Calculated properties

At the PBEsol level, CrRu3 (space group Imm2) shows a calculated energy band gap of 0.00 eV.
At the PBEsol+DMFT level, Li3VTe4 (space group P-43m) shows a calculated energy band gap of 0.92 eV.
At the PBEsol level, K3RbPbP2 (space group R3m) shows a calculated energy band gap of 0.00 eV.
At the TPSS level, tetragonal lanthanum vanadate (space group I41/amd) (under uniaxial strain of -2% in the [100] direction) shows a calculated energy band gap of 3.11 eV. In the lab, unstrained LaVO4 (monoclinic monazite, P21/c) shows a band gap of 3.5 eV (powder).
According to optB88-vdW, HfTaSe4 (space group P-3m1) has a calculated energy band gap of 0.00 eV.
At the HSE06+D3 level, pentafluorophenylsilver (AgC6F5) (space group Cmcm) shows a calculated energy band gap of 4.13 eV.
According to PBEsol, Ni6SiSb (space group P4/mmm) has a calculated energy band gap of 0.00 eV.
According to r2SCANh, In2Al2STe3 (space group P3m1) (under biaxial strain of +2% in the (0001) plane, other dimensions fixed) has a calculated energy band gap of 1.14 eV.
According to GW (G0W0 from HSE06), Au5ScS4 (space group P-1) has a calculated energy band gap of 0.86 eV.
According to vdW-DF-C09, RuCo2Ni2Si10 (space group R3m) (biaxial ε_∥ = -3.6%, (0001) plane) has a calculated energy band gap of 0.00 eV.
At the HSE06 level, MoCr3Al2C2 (space group P3m1) (under biaxial strain of +1% in the (10-10) plane, other dimensions fixed) shows a calculated energy band gap of 0.00 eV.
According to HSE12, Mg3Hg4Se7 (space group R3m) has a calculated energy band gap of 0.77 eV.
At the HSE06 level, Pb2SeS (space group P-4m2) shows a calculated energy band gap of 0.92 eV. Measurements on PbS0.5Se0.5 (alloy, Fm-3m) find a band gap of 0.33 eV (300 K).
At the rVV10 level, C12H8N2Te4 (space group P-1) (-1% biaxial strain in the (001) plane) shows a calculated energy band gap of 0.00 eV.
At the HSE06 level, CsErCdTe3 (space group Cmcm) (+1.5% uniaxial strain along [001]) (remark: doubtful) shows a calculated energy band gap of 2.07 eV.
At the PBEsol level, MgMoF6 (space group P-31c) shows a calculated energy band gap of 0.00 eV.
According to HSE06+D3(BJ), VOF2 (space group Imm2) (spins up-down-up-down) has a calculated energy band gap of 3.63 eV.
At the HSE06+D3 level, β-gallium(II) sulfide (space group P63/mmc) (under uniaxial strain of -1.5% in the [11-20] direction) shows a calculated energy band gap of 2.55 eV. Experiment gives unstrained GaS (P63/mmc) a band gap of 2.53 eV.
According to SG4, NiAg8 (space group I4/mmm) has a calculated energy band gap of 0.00 eV.
According to PBEsol+DMFT, Mo2TaVSe8 (space group Pmm2) has a calculated energy band gap of 0.00 eV.
According to HSE06, FrAgSnCl2F4 (space group C2) (biaxial ε_∥ = +0.8%, (001) plane) has a calculated energy band gap of 4.39 eV.
According to HSE06, Na4K2I5Cl (space group C2/m) has a calculated energy band gap of 4.50 eV.
At the LAK level, CoCu (space group P-6m2) (pressure: 2 GPa) shows a calculated energy band gap of 0.00 eV.
At the GLLB-SC level, Sn2H2Cl4 (space group P21/c) (pressure: 2 GPa) shows a calculated energy band gap of 4.90 eV.